| Compound | Symmetry | System | Theory | Remark | Total magnetic moment per atom [Bohr magnetons per atom] | measured |
|---|---|---|---|---|---|---|
| OsCl4 (osmium tetrachloride) | Cmmm | - | HSE | - | 0.00 | - |
| Mn4S3Se | P3m1 | at the lattice parameters of Cd4S3Se | r²SCAN | - | 2.50 | - |
| Co4PdCu | P-6 | - | r²SCAN | - | 1.28 | - |
| CuAg3Co3 | Cm | - | r²SCAN | - | 0.81 | - |
| FeGaO3 (gallium ferrite) | P63/mmc | - | SCAN+rVV10 | - | 1.00 | FeGaO3 (orthorhombic Pc2_1n, Pna21): saturation moment per atom 0.09 μB (ceramic, 5 K, vibrating sample magnetometry) |
| Fe2NpSi2 | I4/mmm | - | MVS | doubtful | 0.19 | - |
| Na2IrF6 (sodium hexafluoroiridate(IV)) | P-31m | under 10 GPa pressure | HISS | - | 0.11 | - |
| Cu2PtMn | P4/mmm | under 10 GPa pressure | HSE | - | 1.18 | - |
| Mn3PtPdNi7 | Pmmm | at 6 GPa | DFT-LDA | - | 1.04 | - |
| MnPdPtO6 | P-31m | - | r²SCAN | not the ground state | 0.33 | - |
| RuTiBa4O8 | Cmmm | uniaxial [010] strain of -1.5%, laterally clamped | v2-sregTM | - | 0.14 | - |
| Co7Mo | Pmmm | at the lattice parameters of FeCo7 | GAM | - | 1.40 | - |